Calculated properties

| formula | space group | theory | average volume per atom [Å³ per atom] | experiment |
|---|---|---|---|---|
| SrAuSb | P-6m2 | BEEF-vdW | 30 | SrAuSb (P63/mmc): volume = 27.40 Å³/atom (diffraction) |
| LaCuGaAl2 | Imm2 | MACE-MPA-0 (machine-learned potential) | 20 | - |
| ZrV3Ru4 | P4/mmm | DFT (PBEsol) | 14 | - |
| FeAu3 | I4/mmm | HISS | 17 | - |